Computed values

Experimentally, (SF3)(BF4) (Pnma) has a volume of 13.77 Å³/atom (diffraction). At the r2SCAN+rVV10 level, orthorhombic trifluorosulfonium tetrafluoroborate (Pnma, No. 62) shows a volume per atom of 12 Å³/atom.

At the DFT-r2SCAN level, tetragonal B2 Be1 Re2 (P4/mbm, No. 127) shows a volume per atom of 10 Å³/atom.

According to r2SCAN+rVV10, hexagonal Al1 O1 Ti2 (P6₃/mmc, No. 194) has a volume per atom of 13 Å³/atom.

At the DFT-r2SCAN level, tetragonal Be1 Li1 P1 S4 (I4̄, No. 82) shows a volume per atom of 19 Å³/atom.

According to DFT-r2SCAN, tetragonal La1 O5 Tc1 (P4/nmm, No. 129) has a volume per atom of 18 Å³/atom.

According to r2SCANh, triclinic Al5 As2 Bi1 Ga4 Sb6 (P1, No. 1) has a volume per atom of 28 Å³/atom.

According to DFT-HSE06, rhombohedral Ca1 O6 Pb2 Te1 (R3, No. 146) has a volume per atom of 18 Å³/atom.

At the DFT-r2SCAN level, chalcopyrite BeSnAs₂ shows a volume per atom of 22 Å³/atom.

At the DFT-r2SCAN level, tetragonal Ga4 In1 Mg2 (I4/mmm, No. 139) shows a volume per atom of 20 Å³/atom.

According to DFT-r2SCAN, orthorhombic Ba1 Ga3 La1 O7 (Cmm2, No. 35) has a volume per atom of 15 Å³/atom.

In experiments on ZnS (P63mc), the volume is 19.81 Å³/atom (diffraction). At the r2SCAN+rVV10 level, wurtzite zinc(II) sulfide shows a volume per atom of 19 Å³/atom.

At the DFT-r2SCAN level, rhombohedral O8 P2 Ra3 (R3̄m, No. 166) shows a volume per atom of 16 Å³/atom.

At the r2SCAN+rVV10 level, RuSiSe (P21/c) shows a volume per atom of 16 Å³/atom.

At the DFT-r2SCAN level, trigonal Er2 Ga1 Hg3 (P3m1, No. 156) shows a volume per atom of 23 Å³/atom.

According to DFT-r2SCAN, rhombohedral F1 Na4 (R3̄m, No. 166) has a volume per atom of 26 Å³/atom.

According to r2SCAN+rVV10, trigonal In1 Si1 Te3 (P3̄1m, No. 162) has a volume per atom of 31 Å³/atom.

At the DFT-r2SCAN level, monoclinic Ba1 O8 Ru2 (C2/m, No. 12) shows a volume per atom of 16 Å³/atom.

Experiment gives Cr1 La1 O1 S2 (Pnma) a volume of 17.41 Å³/atom (diffraction). At the DFT-r2SCAN level, orthorhombic Cr1 La1 O1 S2 (Pnma, No. 62) shows a volume per atom of 18 Å³/atom.

In experiments on LaB6 (Pm-3m), the volume is 10.26 Å³/atom (diffraction). At the DFT-r2SCAN level, cubic lanthanum hexaboride (Pm3̄m, No. 221) shows a volume per atom of 10 Å³/atom.

According to DFT-PBEsol, K2ZnTiSe4 (I-42m) has a volume per atom of 25 Å³/atom.

At the rev-vdW-DF2 level, trigonal As2 Te1 (P3̄m1, No. 164) shows a volume per atom of 24 Å³/atom.

At the r2SCAN+rVV10 level, SrThAs2 (R-3m) shows a volume per atom of 29 Å³/atom.

At the DFT-r2SCAN level, K3Na2LiP18 (P1) shows a volume per atom of 26 Å³/atom.

At the r2SCAN+rVV10 level, RbZnP (P63/mmc) shows a volume per atom of 26 Å³/atom.